{"compound": "Cs2Se2O5", "space_group": "No. 1", "method": "DFT-PBEsol", "remark": "doubtful", "unit cell dimension a [Å]": 5.357}
{"compound": "Cs3KPb4O6", "space_group": "No. 146", "method": "GW (G0W0@r2SCAN)", "theoretical band gap [eV]": 2.78}
{"compound": "D03 trimanganese silicide", "system": "uniaxial strain ∥ [001]: -1.2%", "method": "DFT-PBEsol", "remark": "doubtful", "density of states N(E) averaged over approximately E_F ± 0.2 eV [states/eV per atom]": 1.006, "average v_F [10⁵ m/s]": 1.789, "spin polarisation in the vicinity of the Fermi level [%]": 70.87, "largest local spin magnetic moment μ_spin [μB]": 2.184, "strain-induced change in total energy [meV per atom]": 0.980, "stress along the uniaxial loading direction (positive for tension) [GPa]": -2.342, "lab value": "Mn3Si (Fm-3m): ordered moment = 1.72 μB (for Mn, the larger of two Mn sites' moments, at a low temperature, by neutron diffraction, on a single crystal)"}
{"compound": "ZrRu4Ga3", "space_group": "P4/mmm", "method": "DFT-r2SCAN", "volume per atom [Å³ per atom]": 14.4}
{"compound": "Mg2PtAg", "space_group": "Fm-3m", "method": "WC", "density of states N(E) averaged over approximately E_F ± 0.2 eV [states/eV per atom]": 0.309, "average v_F [10⁵ m/s]": 10.62}
{"compound": "Ga4AlSb3As2", "space_group": "No. 44", "method": "DFT-PBEsol", "lowest optical-branch frequency at the BZ center (negative for an imaginary mode) [cm-1]": 47.55}
{"compound": "Sr5Mg", "space_group": "No. 189", "method": "DFT-r2SCAN", "formation energy from the elements [eV per atom]": 0.05}
{"compound": "Nb7Pt", "space_group": "No. 123", "method": "MACE-MPA-0 (machine-learned potential)", "formation energy from the elements [eV per atom]": -0.19}